BiRuTa in No. 216
functional: PBEsol+DMFT
maximum PM-phase persistent d-shell moment: 0.000 Bohr magnetons
instantaneous d-shell moment (maximum over sites): 1.442 Bohr magnetons

RaNiBr6 in R-3m
functional: HSE06 hybrid DFT
ΔH_f: -1.06 eV atom⁻¹

HfTlKF₆ in No. 149
functional: r2SCAN meta-GGA
ρ: 4.973 g/cm³
average nearest-neighbour interatomic distance: 2.170 Å
a-axis lattice constant: 6.461 Å
c: 4.950 Å
mean distance between the potassium site and the 6 closest atoms: 2.736 Å

Al₄Ni₅Sc in No. 123
functional: MACE-MPA-0 (machine-learned potential)
c44: 83.62 GPa
Poisson's ratio (Hill): 0.328
longitudinal sound velocity v_l (polycrystalline): 6.229 km/s
transverse acoustic velocity v_T in polycrystalline form: 3.152 km/s
Debye temperature from elastic constants: 450.2 K

ordered AlP₀.₅Sb₀.₅ in No. 26, -1.2% uniaxial strain along [001]
functional: DFT (PBEsol)
strain-induced change in total energy: 1.357 meV per atom
σ_uniaxial (tensile > 0): -1.481 GPa

Mg3Ir2Cu in Cmmm
functional: r2SCAN meta-GGA
electronic DOS in a window of about ±0.2 eV centered on the Fermi energy: 0.224 states/eV per atom

ordered Mg₀.₅Hg₀.₅S₀.₂₅Te₀.₇₅ in No. 25
functional: MACE-MPA-0 (machine-learned potential)
modulus of rigidity (Hill average): 14.23 GPa
isotropic Young's modulus in the Voigt–Reuss–Hill (VRH) scheme: 37.83 GPa
Poisson's ratio (Hill): 0.329
longitudinal sound velocity v_l (polycrystalline): 3.216 km/s
transverse acoustic velocity v_T in polycrystalline form: 1.623 km/s
Debye temperature from elastic constants: 168.5 K

Fe₂Pb₂OS₂F₂ in No. 139, -2% biaxial strain in the (001) plane
functional: DFT-LDA
total magnetic moment per atom: 0.77 μB/atom

PtCoO2 in R-3m
functional: r2SCAN meta-GGA
electronic DOS in a window of about ±0.2 eV centered on the Fermi energy: 0.132 states/eV per atom
modulus of rigidity (Hill average): 115.6 GPa
isotropic Young's modulus in the Voigt–Reuss–Hill (VRH) scheme: 302.9 GPa
c11: 391.2 GPa
c12: 167.2 GPa
c13: 158.7 GPa

Sc3C in P63/mcm
functional: MS-B86bl
electronic DOS in a window of about ±0.2 eV centered on the Fermi energy: 1.510 states/eV per atom

Pd2PtCu in P4/mmm, on the lattice of Pd2PtAu
functional: N12
remark: without LO-TO splitting
highest phonon wavenumber at q = 0 (without LO–TO splitting): 174 cm-1

beta-tellurium(VI) oxide, +3% uniaxial strain along [0001], other dimensions held
functional: r2SCAN meta-GGA
theoretical bandgap energy: 1.61 eV
observed: unstrained TeO3 (VF3-type rhombohedral (phase I, beta-TeO3), R-3c): band gap 3.25 eV (powder)

HfIr3 in Pm-3m
functional: DFT-LDA
electronic DOS in a window of about ±0.4 eV centered on the Fermi energy: 0.688 states/eV per atom

PdRb₂AsP in No. 11
functional: HSE06 hybrid DFT
remark: doubtful: it includes the strain energy of another functional's geometry
mixing enthalpy with respect to Cmcm Rb₂PdP₂ and Cmcm Rb₂PdAs₂: 7.602 meV per atom

A15 IrMo₃, at 5 GPa
functional: MACE-MPA-0 (machine-learned potential)
remark: without LO-TO splitting
highest phonon wavenumber at q = 0 (without LO–TO splitting): 187 cm-1

Co2SbAsSe2 in P21
functional: PET-MAD-S 1.6 (machine-learned potential)
modulus of rigidity (Hill average): 83.65 GPa
isotropic Young's modulus in the Voigt–Reuss–Hill (VRH) scheme: 202.8 GPa
Poisson's ratio (Hill): 0.212
longitudinal sound velocity v_l (polycrystalline): 5.446 km/s
transverse acoustic velocity v_T in polycrystalline form: 3.293 km/s
Debye temperature from elastic constants: 421.9 K